Computed values

| Formula | Symmetry | Case | Theory | Remark | Calculated smallest direct gap [eV] | measured |
|---|---|---|---|---|---|---|
| LuGaO3 | P63/mmc, no. 194 | (0001)-plane biaxial strain: +1% | HSE06@PBE | - | 4.720 | - |
| Al3NP2 | P3m1, no. 156 | (0001)-plane biaxial strain: +3% | r²SCAN | - | 0.744 | - |
| ordered PbS0.5Se0.5 | Pmm2, no. 25 | - | HSE | doubtful: the step to a band edge, which was taken from another method's bands, may not hold here | 0.987 | PbS0.5Se0.5 (alloy, Fm-3m): band gap 0.33 eV (300 K) |
| ordered Sn0.125Si0.875C | Cm, no. 8 | strained +4.5% in shear between [001] and [010] | DFT-LDA | - | 1.769 | - |
| KNbSe3 | R3m, no. 160 | - | GW (G₀W₀@LDA) | - | 1.315 | - |
| ZnGeBr6 | - | 2D form | PBE0@PBE | - | 3.285 | - |
| c-BN | - | - | HSE | - | 10.54 | BN (hexagonal (layered), P63/mmc): smallest direct gap 6.42 eV (film, 300 K, photocurrent excitation spectroscopy) |
| ordered InP0.5As0.5 | P3m1, no. 156 | - | r²SCAN | - | 0.531 | - |
| high quartz (SiO2) | - | (11-20)-plane biaxial strain: -2% | HSE06@PBE | - | 7.813 | unstrained SiO2 (P42/mnm): optical gap 8.75 eV (single crystal, 290 K, optical absorption threshold) |
| ordered Ga0.5Al0.5As | Cm, no. 8 | - | PBE0@PBE | - | 2.301 | - |
| In3GaTeSe3 | P3m1, no. 156 | under 2 GPa | HSE06@PBE | - | 0.726 | - |
| 3C-SiC | - | +2.4% strain along the [001] axis, no transverse cell relaxation | HSE06@PBE | - | 5.731 | unstrained SiC (cubic, F-43m): smallest direct gap 6.0 eV (300 K) |
| ordered Sn0.5Ge0.5O | P4/nmm, no. 129 | +3% (001) biaxial strain, out-of-plane dimension fixed | rev-vdW-DF2 | - | 1.816 | - |
| ordered In0.5Al0.5Sb | P-4m2, no. 115 | strained +3% in shear between [001] and [110] | HSE06@PBE | - | 1.254 | - |
| NaLiClI | R3m | at 0.5 GPa | DFT-LDA | - | 3.124 | - |
| In3Ga2AlN6 | Cm, no. 8 | - | HSE06@PBE | - | 1.537 | - |
| B1 MgSe | - | - | GW (G₀W₀@PBE) | - | 3.699 | MgSe (zinc blende, F-43m): band gap 4.05 eV (300 K) |
| In4Al2P3Sb3 | Cm, no. 8 | - | DFT-LDA | doubtful: the gap is so narrow that the bands may be crossed or inverted | 0.124 | - |
| SnBiSbS4 | - | 2D form | r²SCAN | - | 1.056 | - |
| CO2 | P6422, no. 181 | - | GW (G₀W₀@PBE) | - | 9.498 | - |
| BeGeP2 | I-42d | -3% uniaxial strain along [001] | HSE06@PBE | - | 1.530 | - |
| GaInO3 | C2/m, no. 12 | under 8 GPa | GGA-PBEsol | - | 1.603 | GaInO3 (β-Ga2O3 type, C2/m) at ambient pressure: band gap 3.3 eV (approximate) |
| InGa3Al2P6 | P-4m2, no. 115 | (110)-plane biaxial strain: -2% | PBE0@PBE | - | 2.585 | - |
| In8Te4Se3S | - | 2D form, biaxially strained in plane by +0.75% | PBE0@PBE | - | 2.449 | - |